Simulation summary

- ZrTi3C2S2 in P3m1: r2SCAN-L calculated VBM–CBM gap 0.0 eV
- LaLu₂NO₂ in P-3m1: PBEsol E_form -2.7 eV atom⁻¹
- Na₂PtI₂Br₄ in P-1: r2SCAN+D3(BJ) (remark: doubtful) hole effective mass m_h* harmonically averaged over directions 2.342 m_0
- RbKPdBr2Cl2 in P2/m: LDA largest normal-mode wavenumber at the simulation cell's Brillouin-zone center 341.9 cm-1
- Hf₃Au₆Zn₂Ga in Immm, in the Hf₃Rh₆Zn₂Ga lattice: r²SCAN mean nearest-neighbor separation 2.686 angstrom, mean distance between the gold site and the 8 closest atoms 2.700 angstrom
- WMo₂ in P-1, biaxial ε_∥ = +1.5%, (010) plane: PBEsol DOS within ~0.2 eV of E_F 0.582 states/eV per atom, E_strain 10.38 meV atom⁻¹, average in-plane stress (tensile positive) 6.934 GPa
- Ni₂GaAl in P4/mmm: r²SCAN calculated VBM–CBM gap 0.0 eV
- HfZrMo₂Ge₂ in I4mm: mBEEF E_form -0.6 eV atom⁻¹
- γ-Ge3N4 in Fd-3m, -1% uniaxial strain along [001]: GW (G0W0 from HSE06) calculated minimum direct band gap 3.583 eV
- InAgSe2 in P2/m: r²SCAN E_form -0.5 eV atom⁻¹ [measured: InAgSe2 (I-42d): formation enthalpy = -241.8 kJ/mol]
- 2H-tungsten(IV) selenide: PET-OMAD-S+D3(BJ) (machine-learned potential) orientation-averaged phonon thermal conductivity at 300 K 43.18 W/m·K, lattice thermal conductivity perpendicular to the c axis at 300 K 61.92 W/m·K, c-axis component of the lattice thermal conductivity tensor at 300 K 5.703 W/m·K, average lattice thermal conductivity of the isotopically pure crystal at 300 K 47.53 W/m·K [measured: thermal conductivity = 2 W/(m K) (along c, bulk), thermal conductivity = 40 W/(m K) (in the basal plane, 295 K, time-domain thermoreflectance)]
- Na3PS4 in Pmn21: r²SCAN largest normal-mode wavenumber at the simulation cell's Brillouin-zone center 560.2 cm-1
- Ga₅AsSb₄ in R3m: LDA DOS within ~0.2 eV of E_F 0.034 states/eV per atom
- VSeCl in P21/m: PBEsol+DMFT (remark: doubtful: the result may owe much to the strain of another method's geometry) largest long-lived d-shell local moment in the paramagnetic state 1.063 Bohr magnetons, largest equal-time local magnetic moment of any d shell 2.064 Bohr magnetons, quasiparticle mass enhancement factor m*/m_b 2.463
- Y2MoNbSi2 in P-4m2: r2SCAN+D3(BJ)-ATM calculated VBM–CBM gap 0.0 eV
- Ag₃SbTe₄ in I-42m: HSE06 (remark: doubtful) calculated minimum direct band gap 0.299 eV
- chalcopyrite AGS in I-42d: PBEsol (remark: doubtful) average high-frequency dielectric constant 7.591, n_∞ (orientational average) 2.755 [measured: electronic permittivity = 5.7 (optical reflectivity), refractive index = 2.4 (chalcopyrite, mid-infrared)]
- WCu₂Ag in P4/mmm, in the WPd₂Ag lattice: PBEsol intrinsic resistivity at 300 K 16 micro-ohm cm
- AlAsSe₃ in C2/m: MACE-MPA-0+D3(BJ) (machine-learned potential) bulk elastic modulus 24 GPa
- Ta₃MoSi₂C₂ in P3m1: r2SCAN+SOC cell volume per atom 13 Å^3/atom
- Hf₂GaAl in Fm-3m: LDA cell volume per atom 18 Å^3/atom
- Mg3N2 in P63/mmc: r²SCAN total (electronic + ionic) dielectric constant 13
- FrScSe₂ in P6₃/mmc: r²SCAN total (electronic + ionic) dielectric constant 15
- NbVP in P-62m: vdW-DF calculated VBM–CBM gap 0.0 eV
- InAl₂PAs₂ in I-4m2: PET-OMat-S (machine-learned potential) bulk elastic modulus 64 GPa
- Ca2PtSe in R-3m: HSE12s calculated VBM–CBM gap 1.4 eV
- TiSnS4 in P3m1, -3% biaxial strain in the (0001) plane: HSE06+D3(BJ) calculated minimum direct band gap 1.263 eV
- AgSn₂ in Fm-3m, in the CuSn₂ lattice: HISS lowest optical phonon frequency at Γ (imaginary shown as negative) 126.1 cm-1
- tantalum(V) oxide (Ta₂O₅) in Pmmn, [001] axis strained uniaxially by -2%: LDA calculated VBM–CBM gap 2.1 eV [measured: unstrained Ta2O5 (Amm2): band gap = 4.0 eV (powder, diffuse reflectance)]
- ScRh₃B₂ in P6/mmm: PET-OMAD-S (machine-learned potential) cell volume per atom 12 Å^3/atom
- GePtO4 in Cmmm: MACE-MPA-0 (machine-learned potential) cell volume per atom 11 Å^3/atom
- RaTiO₃ in Pm-3m: r2SCAN+D3(BJ)-ATM hole effective mass m_h* harmonically averaged over directions 0.579 m_0